Crystal & Space group & Method & Result & measured \\
\hline
Zn2VN3 & Cmc21 & HSE06 hybrid DFT & theoretical energy band gap 2.34 eV & Zn2VN3 (alloy, P63mc): band gap = 2.15 eV (film, optical transmittance edge) \\
orthorhombic Na4 O4 Pd1 Pt1 & Pmmm & HSE06 hybrid DFT & theoretical energy band gap 2.84 eV & - \\
orthorhombic Ce2 Ru5 Si4 & Fmmm & r2SCAN meta-GGA & crystallographic density D$_{x}$ 7.91 g/cm^3; energy above the convex hull of competing phases 60 meV atom⁻¹; atomisation energy per atom 6.08 eV atom⁻¹; DOS at E$_{F}$ 0.72 per eV per atom & - \\
KMnBr3 & Pnma & r2SCAN meta-GGA & crystallographic density D$_{x}$ 3.81 g/cm^3; energy above the convex hull of competing phases 16 meV atom⁻¹; atomisation energy per atom 3.15 eV atom⁻¹ & density = 3.85 g/cm³ (NH4CdCl3 type, powder, 298 K, pycnometry) \\